Computed values

According to PBEsol, Pt1 Rh1 [R-3m, No. 166] has a volume of 14.3 Å³/atom.
At the PET-OMAD-S (machine-learned potential) level, Ag2CdGeTe2Se2 [C2] shows a volume of 28.3 Å³/atom.
At the r2SCAN+D3(BJ) level, Hg1 Mg1 S2 [P3m1, No. 156] (+0.75% axial strain in the [1-100] direction) shows a volume of 24.0 Å³/atom.
According to LDA, Al4 Y1 Zr1 [F-43m, No. 216] has a volume of 17.9 Å³/atom.
According to r2SCAN, Al2 Ti1 Zr1 [P4mm, No. 99] has a volume of 17.9 Å³/atom.
According to r2SCAN+SOC, H6 In2 Ra1 [R3m, No. 160] has a volume of 20.8 Å³/atom.
At the r2SCAN level, Ga3 V1 Zr2 [R-3m, No. 166] shows a volume of 17.1 Å³/atom.
According to PBEsol, Ca2 N2 Pd1 [I4/mmm, No. 139] has a volume of 15.4 Å³/atom.
According to PET-OMAD-S (machine-learned potential), Al1 N7 Sc6 [Immm, No. 71] (+0.8% (001) biaxial strain) has a volume of 10.9 Å³/atom.
According to PBEsol, monoclinic LaNbO4 (-2% (010) biaxial strain) has a volume of 13.3 Å³/atom. Experimentally, unstrained LaNbO4 (C2/c) has a volume of 13.85 Å³/atom (diffraction).
At the LDA level, Cs1 I1 O3 [R3m, No. 160] shows a volume of 17.5 Å³/atom. In experiments on it, the volume is 20.37 Å³/atom (296 K, diffraction).
According to PET-OMat-S (machine-learned potential), F6 Ni1 W1 [R-3, No. 148] has a volume of 14.3 Å³/atom.
At the vdW-DF-C09 level, 2H-WS2 (4.5 GPa) shows a volume of 16.4 Å³/atom. When WS2 (P63/mmc) at ambient pressure is measured, the volume is 17.68 Å³/atom (diffraction).
According to PBEsol, Al5 Au1 La1 [P4/mmm, No. 123] has a volume of 19.8 Å³/atom.
According to LDA, Cs1 F6 Na1 Se1 [P312, No. 149] (+1% (0001) biaxial strain) has a volume of 19.1 Å³/atom.
At the CHGNet 0.3.0 (machine-learned potential) level, Cu3Au-type VIr3 (9 GPa) shows a volume of 13.7 Å³/atom. Experimentally, VIr3 (Pm-3m) at ambient pressure has a volume of 13.85 Å³/atom (diffraction).
According to r2SCAN, Na2LiAg3C6 [R32] has a volume of 19.7 Å³/atom.
At the r2SCAN level, Al2 As4 In5 Sb3 [R3m, No. 160] shows a volume of 29.6 Å³/atom.
At the EAM (force field) level, Ag2 Au3 Cu1 [C2/m, No. 12] shows a volume of 16.1 Å³/atom.
According to PBEsol, 4H-Ge (+2.4% (11-20) biaxial strain) has a volume of 23.7 Å³/atom. In experiments on unstrained Ge (Fd-3m), the volume is 22.63 Å³/atom (298 K, diffraction).
According to PET-OMAD-S (machine-learned potential), Ca1 Se2 Sn1 [P4/mmm, No. 123] has a volume of 25.9 Å³/atom.
At the HSE06 level, Ir1 Rh3 [Cmmm, No. 65] shows a volume of 13.6 Å³/atom.
At the PBEsol level, KRbAg2O4 [Amm2] (at 5 GPa) shows a volume of 16.3 Å³/atom.
According to PBEsol, CuCdGaS3 [Cm] (+3% biaxial strain in the (001) plane) has a volume of 20.7 Å³/atom.